Calculated properties

| Compound | Symmetry | Functional | Remark | Result | lab value |
|---|---|---|---|---|---|
| Au₃Ga₃Pd | C2/m, no. 12 | r2SCAN meta-GGA | - | density of states at the Fermi energy 0.24 per eV per atom | - |
| AuCsNa | I4/mmm, no. 139 | r2SCAN meta-GGA | - | calculated Eg 0.0 eV | - |
| N₄ScTi₂Zr | P2/m, no. 10 | r2SCAN meta-GGA | - | shear modulus 180 GPa; modulus of elasticity in tension 439 GPa; Poisson's ratio (μ) 0.22; density 5.66 g/cm³; inverse volume compressibility 263 GPa; universal anisotropy index A^U 0.06 | - |
| molybdenum tetrafluoride | P4₂/mnm, no. 136 | r²SCAN+U+rVV10 shifted to the HSE06 gap | - | calculated absorption onset relative to the band gap 1.85 eV; optical absorption edge at 10 μm⁻¹ (direct transitions only) 4.58 eV; absorption coefficient at 589 nm from direct transitions 0.00 per μm; ideal solar cell efficiency for a 0.5 μm thick absorber with direct absorption only 0.5 % | - |
| Mo₄Ta₃W₂ | P3̄m1, no. 164 | r2SCAN meta-GGA | metallic, and in good metals electrons carry most of the heat | B/G 2.34; longitudinal speed of sound 5.31 km s⁻¹; speed of sound (transverse waves) 2.77 km s⁻¹; average speed of sound 3.10 km s⁻¹; Debye temperature θD 364 K; minimum phonon thermal conductivity 0.94 W/(m·K) | - |
| Li₂Mo₂O₁₀Pu | P1̄, no. 2 | r²SCAN+U | - | absolute value of eQV_zz/h at the molybdenum nucleus 1.84 MHz; highest nuclear quadrupole resonance frequency of molybdenum 0.515 MHz | - |
| As₄Li₇V | C2/c, no. 15 | r²SCAN shifted to the HSE06 gap | - | refractive index at 589 nm for light polarized along b 3.77; refractive index (589 nm, 16° from c) 3.97; refractive index at 589 nm in a direction 11° from the a axis 4.28 | - |
| Cu₂Ni₇Y₃ | R3̄m, no. 166 | r2SCAN meta-GGA | - | Im ε_inter at ħω = 0.5 eV 98; Im ε_inter at ħω = 0.75 eV 74; Im ε_inter at ħω = 1 eV 55; Im ε_inter at ħω = 1.25 eV 38; Im ε_inter at ħω = 1.5 eV 30; Im ε_inter at ħω = 2 eV 19 | - |
| AuPd₁₅Ti₄ | P4/mmm, no. 123 | r2SCAN meta-GGA | - | density of states at the Fermi level with spin-orbit coupling 0.29 per eV per atom | - |
| BiCa₃Mn₄O₁₂ | Pm, no. 6 | r²SCAN+U | - | bulk modulus B0 179 GPa | - |
| AgIr₃Sc₄ | R3̄m, no. 166 | r2SCAN meta-GGA | - | optical absorption per unit volume of a small spherical particle in water between 400 and 700 nm 23 μm²/μm³; optical absorption per unit volume of a small spherical particle in water between 700 and 1350 nm 4.4 μm²/μm³ | - |
| CaLu2O4 | Fd-3m | r2SCAN meta-GGA | - | atomic volume 15 Å³ per atom | CaLu2O4 (Pnma): volume 13.29 Å³/atom (diffraction) |